{"formula": "Zn2SiO4-II", "case": "under biaxial strain of -3% in the (001) plane", "experiment": "unstrained Zn2SiO4 (R-3): volume 12.46 Å³/atom (diffraction)", "xc": "DFT-PBE", "V/N [Å3/atom]": 11.6}
{"formula": "Cd5HgZn2Se8", "sg": "P3m1", "xc": "SevenNet-l3i5+D3(BJ) (machine-learned potential)", "remark": "without LO-TO splitting", "highest optical phonon frequency at Γ [1/cm]": 206}
{"formula": "GaBO2S", "sg": "Ima2", "case": "applied [010]–[001] shear of +2.4%", "xc": "DFT-PBEsol", "electron effective mass [m₀]": 0.36}
{"formula": "HfSi", "sg": "Cmmm", "case": "cell parameters taken from TiSi", "xc": "DFT-r2SCAN", "average DOS within approximately ±0.2 eV of the Fermi level [states/eV per atom]": 0.297, "average v_F [10⁵ m/s]": 7.294, "isotropic shear modulus μ (Hill approximation) [GPa]": 100.9, "Hill-averaged Young's modulus [GPa]": 267.0, "polycrystalline Poisson's ratio ν (Hill average)": 0.324, "polycrystalline longitudinal elastic wave velocity v_l [km/s]": 5.703}
{"formula": "Ni2GeSi", "sg": "Pmc21", "case": "-3.6% [100] uniaxial strain", "xc": "PET-OMat-S (machine-learned potential)", "V/N [Å3/atom]": 12.8}
{"formula": "SnSO4", "sg": "Pnma", "experiment": "formation enthalpy -887 kJ/mol (298.15 K)", "xc": "r2SCAN+rVV10", "ΔH_f [eV/atom]": -1.54}
{"formula": "InAs", "case": "under biaxial strain of +1% in the (001) plane", "experiment": "unstrained InAs (F-43m): volume 27.79 Å³/atom (diffraction)", "xc": "PET-OMat-S (machine-learned potential)", "V/N [Å3/atom]": 29.9}
{"formula": "MnCoPd2", "sg": "Pmmm", "xc": "DFT-PBEsol", "total magnetic moment per atom [μB/atom]": 0.00}
{"formula": "RuCoSi2Sb2", "sg": "R3m", "case": "under biaxial strain of -0.5% in the (0001) plane", "xc": "DFT-PBEsol", "V/N [Å3/atom]": 17.1}
{"formula": "CaF2-type NiSi2", "case": "-2.4% axial strain along [001] at fixed cross-section", "xc": "DFT (LDA)", "mean NN distance [Å]": 2.304, "minimum first-shell coordination distance d_min of Ni [Å]": 2.304, "d_max from Ni to its first coordination shell [Å]": 2.304}
{"formula": "Pb7SSe3Te3", "sg": "Cm", "case": "applied [100]–[010] shear of +4.5%", "xc": "DFT-r2SCAN", "remark": "doubtful: the cells may differ in a second way, such as a distortion that only some of them made, so their differences needn't come from the stated change", "E_strain [meV/atom]": -0.299, "shear stress τ [GPa]": 0.487}
{"formula": "ScMn6Sn6", "sg": "P6/mmm", "xc": "DFT-r2SCAN", "total magnetic moment per atom [μB/atom]": 1.32}
{"formula": "Si4GeC3", "sg": "P-43m", "case": "+1% uniaxial strain along [111], other dimensions held", "xc": "DFT-PBEsol", "remark": "doubtful", "average DOS within approximately ±0.2 eV of the Fermi level [states/eV per atom]": 0.112}
{"formula": "CaPbHf2O6", "sg": "Amm2", "xc": "DFT-PBE", "electron effective mass [m₀]": 0.72}
{"formula": "MgZn4Se5", "sg": "R3m", "xc": "PET-OMat-S (machine-learned potential)", "bulk modulus [GPa]": 53}
{"formula": "NaCl-type NaH", "case": "under biaxial strain of +0.5% in the (001) plane", "xc": "SCAN", "E_strain [meV/atom]": 0.051, "mean biaxial stress (tension positive) [GPa]": 0.277}
{"formula": "rock-salt PbSe", "sg": "Fm-3m", "experiment": "volume 28.45 Å³/atom (120 K, diffraction)", "xc": "DFT (LDA)", "V/N [Å3/atom]": 27.7}
{"formula": "Ga3AlP3As", "sg": "Cm", "case": "+1.5% [010] uniaxial strain", "xc": "GFN1-xTB (tight binding)", "E_strain [meV/atom]": 1.464, "uniaxial stress (tension positive) [GPa]": 1.395}
{"formula": "trigonal Se", "sg": "P3221", "experiment": "band gap 1.79 eV (hexagonal (grey, metallic), 300 K)", "xc": "DFT-PBE", "calculated electronic band gap [eV]": 1.00}
{"formula": "Pt2Si", "sg": "P63/mmc", "experiment": "Pt2Si (I4/mmm): volume 15.49 Å³/atom (diffraction)", "xc": "PET-OMat-S (machine-learned potential)", "V/N [Å3/atom]": 15.2}
{"formula": "SiTeO4", "sg": "Cmmm", "xc": "DFT-r2SCAN", "remark": "doubtful: it includes the strain energy of another functional's geometry", "ΔH_f [eV/atom]": -1.53}
{"formula": "TiTaS4", "sg": "P-3m1", "xc": "MACE-MPA-0 (machine-learned potential)", "remark": "doubtful: it includes the strain energy of another functional's geometry", "ΔH_f [eV/atom]": -1.15}
{"formula": "Mg3Zn5S7Se", "sg": "P3m1", "xc": "HSE06@PBE", "calculated lowest direct bandgap [eV]": 2.834}
{"formula": "GeSi2O6", "sg": "C222", "case": "-1% uniaxial strain along [001]", "xc": "DFT-r2SCAN", "d_max from Ge to its first coordination shell [Å]": 1.726, "average transverse strain [%]": 0.446}